First-principles data

1. TiNb2Mo3 (Cmmm), -0.75% biaxial strain in the (010) plane: PET-MAD-S 1.6 (machine-learned potential) cell volume per atom 16.5 Å^3/atom
2. Ga₄AlN₂As₃ (R3m): PBEsol cell volume per atom 17.6 Å^3/atom
3. triuranium silicide (U₃Si) (I4/mcm): PET-OMat-S (machine-learned potential) cell volume per atom 19.1 Å^3/atom [observed: volume = 19.77 Å³/atom (diffraction)]
4. carbon disulphide (CS₂) (Pbcn): CHGNet 0.3.0+D3(BJ) (machine-learned potential) (remark: doubtful: it relaxed to a cell whose proportions differ from the given one's by over 8%) cell volume per atom 28.9 Å^3/atom
5. La₆LuSe₈ (Fm-3m): r²SCAN cell volume per atom 29.7 Å^3/atom
6. Pb₃SnSe₄ (C2/m), at 1 GPa: MS0 cell volume per atom 28.1 Å^3/atom
7. NaAg₃HfS₄ (P-43m): PBEsol cell volume per atom 24.2 Å^3/atom
8. La₂AlInO₆ (R-3): PBEsol cell volume per atom 12.3 Å^3/atom
9. Mg₅NiIn (P4/mmm), -1.5% biaxial strain in the (001) plane: r²SCAN cell volume per atom 20.1 Å^3/atom
10. scandia (Sc₂O₃) (Pbca), +3.6% biaxial strain in the (100) plane: PET-OMAD-S (machine-learned potential) cell volume per atom 11.8 Å^3/atom [observed: unstrained Sc2O3 (Ia-3): volume = 11.89 Å³/atom (296 K, diffraction)]
11. Mo₃SSe₅ (Cm): MACE-MPA-0+D3(BJ) (machine-learned potential) cell volume per atom 19.8 Å^3/atom
12. Cs₂KYBr₆ (Fm-3m): r²SCAN cell volume per atom 40.7 Å^3/atom
13. WMoSe₆ (P3m1): PBEsol cell volume per atom 29.5 Å^3/atom
14. FeIrCuZn (F-43m): PBEsol cell volume per atom 12.7 Å^3/atom
15. In₃GaTeSe₃ (R3m): rev-vdW-DF2 cell volume per atom 30.0 Å^3/atom
16. B-tantala: PET-OMAD-S (machine-learned potential) cell volume per atom 12.0 Å^3/atom [observed: Ta2O5 (Pmmm): volume = 12.73 Å³/atom (diffraction)]
17. CoPb₈ (P-62m): PBEsol cell volume per atom 27.4 Å^3/atom
18. YFeB (P4/nmm), +2% biaxial strain in the (001) plane: MS1 (remark: doubtful: it relaxed to a cell whose proportions differ from the given one's by over 8%) cell volume per atom 16.3 Å^3/atom
19. HfNb₆C₂N₅ (Imm2), at 4 GPa: PBEsol cell volume per atom 10.7 Å^3/atom
20. Rb₆GaBAs₄ (C2): PBEsol cell volume per atom 36.8 Å^3/atom
21. Sn2SeSO10 (C2), at 1.5 GPa: SevenNet-0+D3(BJ) (machine-learned potential) cell volume per atom 13.6 Å^3/atom
22. Ni₂SnSb (P-6m2), +2.25% biaxial strain in the (11-20) plane: PBEsol cell volume per atom 17.1 Å^3/atom
23. 1T-tungsten disulphide: rev-vdW-DF2 cell volume per atom 17.8 Å^3/atom [observed: WS2 (R3m): volume = 17.74 Å³/atom (diffraction)]
24. WMo₃S₆Se₂ (Imm2): r²SCAN+rVV10 cell volume per atom 18.8 Å^3/atom